First-principles data

[SCAN] 1T-TaS₂ (remark: doubtful: it includes the strain energy of another functional's geometry): formation energy = -1.16 eV/atom [experiment: TaS2 (P63/mmc): formation enthalpy = -354 kJ/mol (powder, Kubaschewski's thermochemical tables)]
[PBE] trigonal HfZrCrN₃ [#156], neutral Cr antisite on the Zr site (CrZr), 36-atom cell: avg. 1NN radial relaxation around the defect (+ outward, − inward) = -0.082 angstrom, displacement d_max of the most displaced host atom = 0.136 angstrom
[PBE] rutile-type RuO₂: volume = 10.7 Å3/atom [experiment: volume = 10.45 Å³/atom (diffraction)]
[LDA] monoclinic PdNiGe₂ [#11], (010) surface, 7.0 Å film: electron work function = 4.81 eV
[PBEsol] orthorhombic ZrTiSi₂ [#31]: formation energy = -0.93 eV/atom
[PBE0@PBE] tetragonal AgGaS₂: calculated Eg (direct) = 2.620 eV [experiment: band gap = 2.56 eV]
[r2SCAN] B19 TiPt, (100) surface, 9.1 Å film (remark: doubtful: the cells may differ in a second way, such as a distortion that only some of them made, so their differences needn't come from the stated change): D(E) averaged from about 0.2 eV below to about 0.2 eV above EF = 1.099 states/eV per atom
[PBEsol] hexagonal Ru₂B₃ [#194], (101̄0) surface, 7.5 Å film: surface energy γ = 2.87 J/m^2
[r2SCAN] Sr2ZrTiO6 [I4/m], La substituting for Sr, 10% La: lattice parameter a = 5.650 angstrom, c-axis lattice parameter = 8.128 angstrom, average distance from the dopant site to its 12 nearest neighbors = 2.798 angstrom, relative change in mean atomic volume = 0.148 %
[PBE+D3(BJ)] 4H-CdI₂ [#186], two-dimensional (2D) nanosheet, 2 layers: valence band maximum below the vacuum level = 6.26 eV
[rev-vdW-DF2] monoclinic HfZrS₃Se [#6]: harmonic average of the effective mass of holes over crystal directions = 0.597 m0
[PBEsol] CeNiAs [P63/mmc], (11-20) surface, 8.1 Å film: calculated band gap Eg = 0.00 eV
[BLYP] Cu3Sn [P63/mmc], neutral H interstitial, 24-atom cell, Cu-rich (remark: doubtful: it includes the strain energy of another functional's geometry): E_f = 1.28 eV
[SevenNet-0 (machine-learned potential)] alpha-SnS [Pnma]: volume = 25.6 Å3/atom [experiment: volume = 24.19 Å³/atom (diffraction)]
[r2SCAN] orthorhombic HfScW₂Mo₂ [#44]: D(E) averaged from about 0.4 eV below to about 0.4 eV above EF = 0.746 states/eV per atom
[PBEsol] ScGa2AlN4 [P-42m], Si substituting for Al, 1 in 4: substitutional energy = 1.47 eV
[PBE] stishovite (SiO₂) [#136], (001) surface, 6.7 Å film: electron affinity (EA) = 4.29 eV [experiment: SiO2 (amorphous): electron affinity = 0.9 eV (300 K, approximate)]
[PBEsol] Cd₂SbPO₆, two-dimensional (2D) nanosheet: mean nearest-neighbor separation = 1.856 angstrom, thickness t measured between outermost atomic centres = 2.906 angstrom, lattice parameter a = 5.436 angstrom, average bond length from P to its 3 closest atoms = 1.561 angstrom
[PET-OMat-S (machine-learned potential)] trigonal TaNbN₂ [#164], neutral Nb monovacancy (VNb), 32-atom cell, from the pure elements: E_f = 1.22 eV
[PBE] δ′-NbN [P63/mmc], V substituting for Nb, 1 in 18: D(E) averaged from about 0.4 eV below to about 0.4 eV above EF = 0.225 states/eV per atom
[PBE+U] monoclinic TiV₃O₈ [#10]: D(E) averaged from about 0.4 eV below to about 0.4 eV above EF = 0.032 states/eV per atom, spin polarization around the Fermi energy = 96.33 %, highest spin magnetic moment among all atomic sites = 1.049 μB
[PBE] Ti₂BC, thin (100)-oriented layer, about 9 Å thick (on the ordered crystal's own axes), with Mn for the outermost Ti: electron work function = 4.33 eV
[PBE] VTeSe, sheet (remark: doubtful): electron work function = 4.78 eV
[r2SCAN] zinc-blende GaP, neutral Ga monovacancy (VGa), 32-atom cell, P-rich: E_f = 3.75 eV